Calculations on Ta2NbC3 in P-3m1 (at 3 GPa) with PET-MAD-S 1.6 (machine-learned potential) yield an atomic volume of 11.0 Å³/atom. Calculations on NaTlI2 in P4/mmm with DFT-PBE (remark: doubtful; without LO-TO splitting) yield a top zone-centre optical mode of 101 cm⁻¹. Calculations on trigonal Mg3STe2 in P3m1 with DFT-PBEsol yield an elastic stiffness c13 of 28.17 GPa, an elastic stiffness c33 of 70.59 GPa, an elastic stiffness c44 of 10.24 GPa, a ν_VRH of 0.357, a longitudinal sound velocity v_l (polycrystalline) of 4.140 km s⁻¹ and a transverse sound velocity v_t of the polycrystalline aggregate of 1.952 km s⁻¹. Calculations on cubic SnNiCuPd in F-43m with DFT-PBEsol yield a calculated density of 10.18 g/cm^3, an average nearest-neighbor distance ⟨d_NN⟩ of 2.640 angstrom, a lattice constant a of 6.098 angstrom and an avg. NN distance at the Pd site (8 neighbors) of 2.640 angstrom. Calculations on LiNbO3-type nickel titanate with DFT-PBEsol yield a largest atomic spin magnetic moment of 1.355 μ_B. When NiTiO3 (ilmenite, R-3) is measured, the ordered moment is 2.25 μB (for Ni). Calculations on cubic Fe4ZrSr in F-43m (ISPIN = 1) with DFT-PBEsol yield a DOS within ~0.2 eV of E_F of 2.286 states/eV per atom. With PET-OMat-S (machine-learned potential), we obtain for CaMoSe2Cl in I-4m2 (remark: without LO-TO splitting) a top zone-centre optical mode of 269 cm⁻¹. With PBE+D3(BJ), we obtain for Hg6Si2O7 in C2/m (-1% biaxial strain in the (010) plane) a calculated minimum direct band gap of 1.772 eV. With SCAN, we obtain for rhombohedral Ga3Sc3YN7 in R3m (fixed YSc3In3N7 cell) a reciprocal of the direction-averaged inverse hole effective mass of 0.653 m₀. Calculations on B2 nitinol (under an applied pressure of 9 GPa) with DFT (LDA) yield an atomic volume of 12.1 Å³/atom. When TiNi (P21/m) at ambient pressure is measured, the volume is 13.69 Å³/atom (diffraction). With Tersoff (force field), we obtain for zinc-blende SiGe a polycrystalline shear modulus in the Voigt-Reuss-Hill approximation of 56.96 GPa, a Hill Young's modulus E_H of 140.1 GPa, a ΔE (vs. Pmma phase) of 1.65 meV/atom, a ν_VRH of 0.230, a Vickers hardness H_V from an empirical formula of 8.601 GPa and a longitudinal sound velocity v_l (polycrystalline) of 6.424 km s⁻¹. Calculations on a nanosheet of InBi2SbTe6 (biaxial strain ε_∥ = +1%) with PW91 (remark: doubtful) yield an E_vac − E_CBM of 4.97 eV. With DFT-PBE, we obtain for AgCuAl4 in P4/mmm a DOS within ~0.2 eV of E_F of 0.331 states/eV per atom. Calculations on SnHfO3 in Pm-3m with DFT-PBEsol yield an atomic volume of 13.7 Å³/atom. With DFT-PBE, we obtain for AgAlSeS in I212121 (-1% biaxial strain in the (001) plane) a strain energy E_s of 0.857 meV/atom and an average in-plane stress (tensile positive) of -0.576 GPa. With SevenNet-0 (machine-learned potential), we obtain for a nanosheet of SnGeHf2O6 (biaxial strain ε_∥ = +0.5%) a strain energy E_s of 0.437 meV/atom and a mean in-plane 2D stress (positive = tensile) of 0.561 N/m. With DFT-PBEsol, we obtain for monoclinic Mo2ZnCdO8 in P2 (+0.8% isotropic strain within the (100) plane) (remark: doubtful) a conduction-band effective mass of 1.48 m₀. Calculations on a sheet of GeSn3O4 with DFT-PBEsol yield an average nearest-neighbor distance ⟨d_NN⟩ of 2.109 angstrom, a thickness between the outermost atoms of 2.356 angstrom, a lattice constant a of 4.065 angstrom, a unit-cell parameter b of 6.733 angstrom and an avg. NN distance at the Ge site (4 neighbors) of 2.088 angstrom. With PBE+D3, we obtain for trigonal lutetium fluoride in P-3m1 (uniaxial strain ∥ [0001]: -3.6%, transverse dimensions constant) a calculated E_g of 6.75 eV. With DFT-PBE, we obtain for orthorhombic Ta3Ge5 in Pmmm an atomic volume of 17.1 Å³/atom. With SCAN, we obtain for a nanosheet of GeSb2S4 (remark: doubtful) an IP of 5.10 eV. With DFT-PBEsol, we obtain for tetragonal Ni4CoSi10 in I4/m (+1% isotropic strain within the (001) plane) (remark: doubtful) a strain energy E_s of 1.707 meV/atom. Calculations on a nanosheet of Bi2SeTe2 (uniaxial ΔL/L_0 = -2% along the in-plane direction orthogonal to a shortest lattice vector) with HSE06@PBE yield a calculated minimum direct band gap of 1.710 eV. Calculations on rhombohedral Ni6CoMn in R-3m with PET-OMat-S (machine-learned potential) (remark: without LO-TO splitting) yield a top zone-centre optical mode of 255 cm⁻¹. With PET-OMat-S (machine-learned potential), we obtain for rhombohedral Zn2SeTe in R3m an atomic volume of 26.6 Å³/atom. Calculations on monoclinic ruthenium tetroxide in C2/c with r²SCAN+D3(BJ) (remark: doubtful) yield a reciprocal of the direction-averaged inverse hole effective mass of 4.444 m₀. Calculations on monoclinic AlGa2ScN4 in Pm with PET-MAD-S 1.6 (machine-learned potential) (remark: without LO-TO splitting) yield a top zone-centre optical mode of 729 cm⁻¹. Calculations on GeSiO4 in C2 (-1.5% uniaxial strain along [001]) with DFT-PBEsol yield a lattice constant a of 8.961 angstrom, a unit-cell parameter b of 5.061 angstrom, a c of 8.298 angstrom, a calculated density of 2.908 g/cm^3, an average nearest-neighbor distance ⟨d_NN⟩ of 1.673 angstrom and a shortest Si–X distance (X in the first shell) of 1.617 angstrom. With DFT-PBE, we obtain for a nanosheet of Ga2STe2 (remark: doubtful) a work function φ of 5.50 eV. With DFT-PBE, we obtain for cubic SrTiO3 in Pm-3m (at 2 GPa) an average high-frequency dielectric constant of 6.215. Experiment gives SrTiO3 (Pm-3m) at ambient pressure an electronic permittivity of 5.8 (powder, infrared reflectivity fit). With DFT-PBE, we obtain for hcp iridium in P6_3/mmc an elastic stiffness c13 of 234.1 GPa, an elastic stiffness c33 of 595.0 GPa, an elastic stiffness c44 of 96.80 GPa, a ν_VRH of 0.317, a longitudinal sound velocity v_l (polycrystalline) of 4.973 km s⁻¹ and a transverse sound velocity v_t of the polycrystalline aggregate of 2.575 km s⁻¹. Experimentally, Ir (Fm-3m) has a Poisson's ratio of 0.26 and a transverse speed of sound of 3.145 km/s (298 K, quasi-isotropic). Experimentally, Ir (fcc, Fm-3m) has a longitudinal speed of sound of 5380 m/s (293 K). With DFT-PBEsol, we obtain for hexagonal TiCo6SiGe5 in P6mm an atomic volume of 12.3 Å³/atom.